Simulation summary

rhombohedral BaTiO$_3$, at 4 GPa; PW91; V/N 12.9 A^3/atom; vs expt.: BaTiO3 (R3m) at ambient pressure: volume = 12.83 Å³/atom (diffraction)
calcium zirconium tin oxide (Ca$_2$ZrSnO$_6$) in Fm$\bar{3}$m; HSE06@PBE; calculated VBM–CBM gap 5.44 eV
HfZrW$_2$Mo$_2$ intermetallic in Imm2, +1.5% biaxial strain in the (001) plane; GGA-PBEsol; V/N 18.1 A^3/atom
rock-salt PbTe in Fm-3m; r²SCAN; compression modulus 42 GPa; vs expt.: bulk modulus = 41 GPa (cubic, 293 K, polycrystal average from single-crystal data)
Ge1 O8 Sn1 Ti2 in Cmm2; GGA-PBEsol; average electron effective mass 1.40 m_e
C5 Pb1 Si5 Sn1 in P3m1, +1.6% biaxial strain in the (0001) plane; r²SCAN; near-Fermi-level density of states (DOS, window half-width ≈ 0.4 eV) 0.125 states/eV per atom
B1 LaTe; PET-OMAD-S (machine-learned potential); formation energy per atom -1.42 eV atom⁻¹; vs expt.: formation enthalpy = -279.2 kJ/mol, or -1.447 eV/atom (298 K, Knudsen effusion mass spectrometry)
Cd4 Se1 Te3 in P$\bar{4}$3m, +1.8% shear strain between [001] and [110]; GGA-PBEsol; orientationally averaged effective hole mass (harmonic average) 0.136 m_e; strain energy per atom 0.684 meV per atom; shearing stress 0.360 GPa
Ge3 Si5 Sn4 in Cm, at 6 GPa; GGA-PBE; V/N 25.4 A^3/atom
gallium telluride (GaTe), two-dimensional (2D) nanosheet, +1% biaxial strain in its plane; DFT-LDA; E$_{vac}$ − E$_{CBM}$ 4.09 eV
Al2 P1 Sb1 in R3m; r²SCAN; formation energy per atom -0.41 eV atom⁻¹
NbMnCoAl intermetallic in F$\bar{4}$3m; GGA-PBEsol; formation energy per atom -0.36 eV atom⁻¹
B2 RuAl in Pm-3m, +1.2% biaxial strain in the (001) plane; GGA-PBEsol; crystallographic density D$_x$ 7.962 g/cm3; ⟨d$_{NN}$⟩ 2.589 Å; smallest first-neighbour distance of aluminum 2.589 Å; largest Al–ligand distance in the first coordination shell 2.589 Å; relative change in the (001) interplanar spacing -1.083 %; vs expt.: unstrained RuAl (B2, Pm-3m): density = 7.95 g/cm³
Mg4 S1 Se1 Te2 in R3m; PET-OMAD-S (machine-learned potential); V/N 28.6 A^3/atom
CaCu5-type LaCo$_5$; GGA-PBE; V/N 14.5 A^3/atom; vs expt.: volume = 14.96 Å³/atom (diffraction)
bismuth titanium oxide (BiTiO$_3$) in R3m; r²SCAN; formation energy per atom -2.18 eV atom⁻¹